Calculated properties

With MACE-MPA-0+D3(BJ) (machine-learned potential), we obtain for MgZnSe₂ (R3m, no. 160) an energy of formation of -1.0 eV per atom.
With SevenNet-0 (machine-learned potential), we obtain for Cd₂AgSn₂ (I4₁/amd, no. 141) an energy of formation of 0.0 eV per atom.
Calculations on RuNbO₄ (Cmmm, no. 65) with PBE yield an energy of formation of -1.8 eV per atom.
Measurements on LiTaO3 (rhombohedral, R3c) find a formation enthalpy of -2.935 eV/atom (powder, 298 K, oxide melt solution calorimetry with thermochemical cycle). With PBEsol, we obtain for paraelectric lithium metatantalate (remark: doubtful) an energy of formation of -2.8 eV per atom.
With r2SCAN, we obtain for WGeO₄ (R3̄m, no. 166) (remark: doubtful: two programs disagree under PBEsol) an energy of formation of -1.7 eV per atom.
With LDA, we obtain for bismuth orthotantalate (BiTaO₄) (I4₁/a, no. 88) (remark: doubtful: it includes the strain energy of another functional's geometry) an energy of formation of -2.5 eV per atom.
With MACE-MPA-0 (machine-learned potential), we obtain for TaNiAl2 (Fm-3m) an energy of formation of 0.0 eV per atom.
Calculations on SrAl₂HfO₆ (R32, no. 155) with PBE yield an energy of formation of -3.1 eV per atom.